Calculated properties

When the (010) monoclinic PdTiSi2 surface (P21/m) (slab thickness = 7.1 Å) is calculated with PBE, the average nearest-neighbor distance ⟨dNN⟩ is 2.435 Å, the slab thickness between the outermost nuclei is 5.652 Å and the shortest interatomic distance d_min is 2.333 Å. We ran PET-OMat-S (machine-learned potential) on a neutral In self-interstitial in monoclinic In5NAs4 (Cm) (30-atom supercell, elemental reference states) and found that its defect formation enthalpy ΔHf is -0.52 eV. When the (11-20) surface of R8 Si (R-3) (16.5 Å film, hydrogen-capped) is calculated with LAK, the computed bandgap energy is 0.74 eV. Measurements on bulk Si (diamond, Fd-3m) find a band gap of 1.11 eV (298 K). We ran PET-MAD-S 1.6 (machine-learned potential) on InCl (Cmcm) and found that its average volume per atom is 29.2 Å^3/atom. Measurements on InCl (P213) find a volume of 29.56 Å³/atom (diffraction). We ran PBEsol on tetragonal AlAg2F5 (P4/mmm) and found that its ε(0) is 14.7. We ran PBEsol on the (11-20) hexagonal tungsten mononitride surface (P63mc) (slab thickness = 4.3 Å) and found that its E_surf is 1.76 J/m2. When a 2D form of rhombohedral GeBiSbSe4 (R3m) (2-layer slab) is calculated with rev-vdW-DF2, the average nearest-neighbor distance ⟨dNN⟩ is 2.811 Å, the vertical distance between the top and bottom atoms is 23.71 Å and the mean layer spacing is 13.17 Å. We ran PBE on the (11-20) trigonal ordered CdSe0.5Te0.5 surface (P3m1) (slab thickness = 8.9 Å) and found that its electron affinity χ is 3.72 eV. When a neutral C interstitial in Ge7C (C2/m) (32-atom cell) is calculated with LDA, the average DOS within approximately ±0.4 eV of the Fermi level is 0.171 states/eV per atom. We ran PBE+D3+SOC on a 2D form of hexagonal gallium monotelluride (2-layer slab) and found that its ionization energy is 4.77 eV. Experiment gives GaTe (C2/m) an ionisation energy of 4.95 eV. We ran PBE+D3(BJ) on a Li dopant on a Na site in antifluorite sodium monoxide (sublattice concentration 1/32) and found that its computed maximum bandgap in the neighbourhood of the Fermi energy is 2.138 eV and its computed E_LUMO − E_HOMO is 2.138 eV. When the (010) orthorhombic CoFeB2 surface (Pmc21) (slab thickness = 11.8 Å) is calculated with LDA, the average DOS within approximately ±0.2 eV of the Fermi level is 0.841 states/eV per atom, the spin polarisation near the Fermi level is -37.33 % and the maximum atom-resolved spin moment is 1.993 μ_B.